Simulation summary

Ge3Sn3N8 (P-6), +1.2% biaxial strain in the (0001) plane by PET-MAD-S 1.6 (machine-learned potential) => volume 15 Å^3/atom
rock-salt CrN (Fm-3m) by DFT (PBEsol) (remark: not the ground state) => D(E) averaged from about 0.2 eV below to about 0.2 eV above E_F 1.176 states/eV per atom, average electron speed at the Fermi level 2.476 10⁵ m/s, spin polarisation near the Fermi level 57.90 %, largest local magnetic moment (spin contribution) 1.643 Bohr magnetons; vs observed: ordered moment = 2.4 μB (for Cr, in the orthorhombic phase below the Néel point, by neutron diffraction)
manganese gallium nitride (Mn₃GaN) (Pm3̄m) by DFT (PBE) => D(E) averaged from about 0.2 eV below to about 0.2 eV above E_F 0.725 states/eV per atom, spin polarisation near the Fermi level -29.76 %, largest local magnetic moment (spin contribution) 1.035 Bohr magnetons; vs observed: ordered moment = 2.34 μB (cubic, for Mn, 4.2 K)
GeSi2C2Sn (Cm), -3% uniaxial strain along [001], other dimensions held by SCAN => D(E) averaged from about 0.2 eV below to about 0.2 eV above E_F 0.071 states/eV per atom
CoIn₃Cu₂ intermetallic (P4mm), at 1.5 gigapascals by DFT (PBE) => theoretical band-gap energy 0.0 eV
molybdenum titanium nitride (MoTiN₂) (C2) by DFT (PBEsol) => volume 10 Å^3/atom
NaCl-type GaN by DFT (PBEsol) => theoretical smallest valence-to-conduction band gap at the same k-point 2.790 eV; vs observed: GaN (P63mc): band gap = 3.3 eV (298 K)
NbW (Cmmm) by DFT (PBE) => formation energy per atom -0.1 eV per atom
monoclinic ZrO₂ (P2₁/c), -1.5% equibiaxial strain in (010) by mBJ => theoretical band-gap energy 4.8 eV; vs observed: unstrained ZrO2 (monoclinic, P21/c): band gap = 5.83 eV (direct)
Cu2Pt (R32) by optB86b-vdW (remark: doubtful: it includes the strain energy of another functional's geometry) => formation energy per atom -0.1 eV per atom
Ga₆AsN₅ (P31m), +1.6% biaxial strain parallel to (0001), zero out-of-plane strain by HSE06@PBE => theoretical smallest valence-to-conduction band gap at the same k-point 1.602 eV
Li₃Ag₂ intermetallic (P4/mmm) by DFT (PBEsol) => a-axis length 3.159 Å, c-axis length 15.72 Å, density 5.009 g/cm³, mean NN distance 2.709 Å
ZrTaCu₂ intermetallic (Pmma) by DFT (PBEsol) => DOS at the Fermi level 1.085 states/eV per atom
Al₄PAs₃ (Pmm2) by GFN1-xTB (tight binding) => Debye temperature Θ_D from the average sound velocity 353.0 K
2H-SiC (P6₃mc), -2% equibiaxial strain in (112̄0) by DFT (PBEsol) => theoretical smallest valence-to-conduction band gap at the same k-point 3.671 eV; vs observed: unstrained SiC (3C, F-43m): smallest direct gap = 6.0 eV (298 K)
gallium telluride (GaTe), free-standing 2D crystal, isotropic in-plane strain of +3% by DFT (PBEsol) => electron affinity 4.0 eV